DFT results

1. NbCo2 (space group Fd-3m): LDA (remark: doubtful: it includes the strain energy of another functional's geometry) formation energy -0.25 eV atom⁻¹ [observed: formation enthalpy = -13.7 kcal/mol (298 K)]
2. Sn₄Cu (space group Ccce), -2% biaxial strain parallel to (001): RPBE (remark: doubtful) near-Fermi-level density of states (DOS, window half-width ≈ 0.2 eV) 0.446 states/eV per atom
3. MnNaGe₃O₈ (space group P1̄): PBE+U a-axis length 7.389 Å, cell length b 7.605 Å, lattice parameter c 8.079 Å
4. VMnSb₂ (space group P3̄m1): SevenNet-0 (machine-learned potential) (remark: without LO-TO splitting) highest-frequency Γ mode without LO–TO splitting 226 1/cm
5. Li2PdAl (space group F-43m): vdW-DF2 V/N 15.3 Å3/atom [observed: volume = 13.72 Å³/atom (diffraction)]
6. Nb₃AsP₂ (space group Imm2), -1% [100] uniaxial strain: PET-OMat-S (machine-learned potential) V/N 16.7 Å3/atom
7. SnPbBa₂O₆ (space group P4/mmm), +0.75% [100] uniaxial strain: GGA-PBEsol strain energy 0.460 meV per atom, uniaxial stress (+ tensile, − compressive) 1.448 GPa
8. BiCuNH (space group R3m): rev-vdW-DF2 formation energy 0.68 eV atom⁻¹
9. HfVN2 (space group R-3m): PET-OMAD-S (machine-learned potential) G_Hill 140.1 GPa, E_Hill 356.2 GPa, single-crystal elastic constant C11 440.8 GPa, single-crystal elastic constant C12 163.3 GPa, single-crystal elastic constant C13 193.3 GPa, single-crystal elastic constant C33 363.6 GPa
10. Hf3ZrSe7Te, sheet: GGA-PBEsol (remark: doubtful) near-Fermi-level density of states (DOS, window half-width ≈ 0.2 eV) 0.114 states/eV per atom
11. PbF4, sheet: LDA conduction-band effective mass 1.07 m_0
12. Ga₃Al₃Sb₃Bi₂As (space group Cm), at a pressure of 3 GPa: HSE06 calculated electronic band gap 1.05 eV
13. NiLiTlF₄ (space group I4mm): GGA-PBEsol V/N 15.2 Å3/atom
14. TaBiTe₄ (space group R3̄m): GGA-PBEsol near-Fermi-level density of states (DOS, window half-width ≈ 0.2 eV) 0.662 states/eV per atom
15. CoYSrO₄ (space group Cmmm), ordering with Amm2 symmetry, 67% of pairs unlike: r²SCAN (remark: doubtful: the run may have ended in a false, metastable or unconverged electronic or spin state) magnetic moment per atom 0.28 μB per atom
16. RbCs₂I₃ (space group I4/mmm), -1.5% [001] uniaxial strain: HSE06@PBE calculated electronic band gap 4.87 eV